Calculated properties

Calculations on CaZn2Pd3 (P6/mmm) with GGA-PBE yield a density of 7.438 g/cm³, a mean distance to the nearest neighbour of 2.687 Å, a lattice constant a of 5.618 Å, a lattice constant c of 4.003 Å, a mean distance from Pd to its 6 nearest neighbours of 2.654 Å and a mean distance from Zn to its 6 nearest neighbours of 2.576 Å.
With PW91, we obtain for cubic perovskite SrTiO3 a volume of 12.2 Å³ per atom. Experiment gives SrTiO3 (Pm-3m) a volume of 11.91 Å³/atom (diffraction).
With HSE06+D3(BJ), we obtain for the (1 0 0) surface of Cd4ZnS3Se2 (Imm2, no. 44) (d_slab = 8.2 Å) a computed band gap of 2.68 eV.
Calculations on a sheet of 3R-MoTe2 (R3m, no. 160) (N = 3 layers) with rVV10 (remark: doubtful) yield an electron affinity of 4.13 eV. Experiment gives MoTe2 (P63/mmc) an electron affinity of 4.14 eV (film, 5.6 nm, UPS valence edge combined with the Tauc gap).
With GGA-PBE, we obtain for the (1 1 0) surface of LaSO (Cmce, no. 64) (d_slab = 13.4 Å) a computed smallest direct gap of 1.819 eV.
Calculations on the (0 0 1) surface of MgO (d_slab = 8.3 Å) with HSE06@PBE yield an electron affinity of 1.28 eV. As measured, MgO (Fm-3m) has an electron affinity of 1.2 eV.
With PW91, we obtain for Al6PAs4Sb (P3m1, no. 156) a computed widest gap near the Fermi level of 0.566 eV and a computed gap between filled and empty levels of 0.566 eV.
With GGA-PBE, we obtain for the Ge_{Al} defect in GaAlP2 (P-4m2, no. 115) (substituted fraction x = 1/8) a lattice constant a of 3.896 Å, a lattice constant c of 5.520 Å, a mean distance from the doped site to its 4 nearest neighbours of 2.422 Å and a change in volume per atom of 0.308 %.
With optB88-vdW, we obtain for a sheet of tetragonal FeTe (P4/nmm) (3 layers) a density of states within about 0.2 eV of the Fermi level of 0.655 states/eV per atom, a spin polarisation near the Fermi level of 12.80 % and a largest spin moment on one atom of 2.212 μB.
Calculations on a sheet of HfZrVTe6 (Cm, no. 8) (1-layer) with PBE+D3(BJ) yield a formation energy of -0.49 eV per atom.
With GGA-PBE, we obtain for Te substituting for As (next to 4 Ga) in Ga2AlNAs2 (Imm2) (1 in 10) a substitution energy of 0.73 eV.
Calculations on YScAl2N4 (Cmmm) with GGA-PBE yield a hole mass (harmonic mean over directions) of 0.269 m_e.
Calculations on the (11-20) surface of InGa2PAs2 (P3m1, no. 156) (d_slab = 8.1 Å) with HSE yield an electron affinity of 3.72 eV.
Calculations on Na3Cl2I (P-3m1, no. 164) with GGA-PBE yield a volume of 26.7 Å³ per atom.
With HSE03, we obtain for the (1 1 0) surface of Si2CGe (I-42d, no. 122) (d_slab = 3.5 Å) a computed band gap of 1.12 eV.
Calculations on Y2Sc3In3N8 (Cmm2) with GGA-PBE yield a hole mass (harmonic mean over directions) of 0.492 m_e, a shear modulus (Hill average) of 104.5 GPa and a Young's modulus (Hill average) of 259.5 GPa.
Calculations on the (1 0 1) surface of Ce2BiO2 (I4/mmm, no. 139) (d_slab = 3.8 Å) with SevenNet-0 (machine-learned potential) yield a surface energy of 0.91 J/m².
With HSE06@PBE, we obtain for the (0 1 0) surface of InGa2As3 (Imm2, no. 44) (d_slab = 18.3 Å) an electron affinity of 3.97 eV.
Calculations on the (010) surface of ZrVSe4 (Pc) (6.3 Å film) with r²SCAN (remark: doubtful: it includes the strain energy of another functional's geometry) yield a surface energy of 0.61 J/m².
With r²SCAN, we obtain for the (0 0 1) surface of Ta2NbSi6 (C222, no. 21) (d_slab = 6.6 Å) a surface energy of 2.52 J/m².
Calculations on the F_{C} defect in a sheet of C (biaxially strained in plane by +3.2%, doped at 1 in 32) with GGA-PBEsol yield a computed widest gap near the Fermi level of 0.321 eV and a computed gap between filled and empty levels of 0.000 eV.
Calculations on SnSi3O8 (Immm, no. 71) with GGA-PBEsol yield a mean electron effective mass of 0.34 electron masses.
Calculations on the (10-10) surface of FeSe (P63mc, no. 186) (d_slab = 10.1 Å) with GGA-PBE (remark: not the ground state) yield a net magnetic moment of 1.24 μB per atom.
Calculations on L10 PdNi with EAM (force field) yield a bulk modulus of 155 GPa.
Calculations on the (010) surface of Mo2GeSi3 (Amm2) (9.1 Å film) with GGA-PBEsol yield a mean distance to the nearest neighbour of 2.543 Å, a distance between the film's outermost nuclei of 7.161 Å and a shortest distance between two atoms of 2.500 Å.
With r²SCAN, we obtain for the neutral V_{C} defect in Hf4CN3 (Pm-3m, no. 221) (32-atom supercell, elemental reference states) a formation energy of 2.30 eV.
With GGA-PBEsol, we obtain for a neutral N vacancy (site 8 of 16) in Si9Ge3N16 (P1) (28-atom cell, from the pure elements) (remark: doubtful: it includes the strain energy of another functional's geometry) a formation energy of 5.31 eV.
Calculations on the (0 1 0) surface of TiGe2 (Immm, no. 71) (d_slab = 8.8 Å) with GGA-PBEsol yield a work function of 4.25 eV.
Calculations on the (0 1 0) surface of InAl2Sb3 (Imm2, no. 44) (d_slab = 20.2 Å) with PBE+D3(BJ) yield an ionization potential of 4.65 eV.
Calculations on the Co_{Mn} defect in MnB2 (P6/mmm, no. 191) (substituted fraction x = 1/8) with GGA-PBEsol yield a substitution energy of 1.22 eV.
With GGA-PBEsol, we obtain for substitutional vanadium on the titanium site in TiPN3 (Amm2, no. 38) (substituted fraction x = 1/6) a net spin moment of the cell of 1 μB and a largest spin moment on one atom of 0.624 μB.
With PBE+D3(BJ), we obtain for LuAlO3 (R32, no. 155) a computed widest gap near the Fermi level of 4.321 eV and a computed gap between filled and empty levels of 4.321 eV.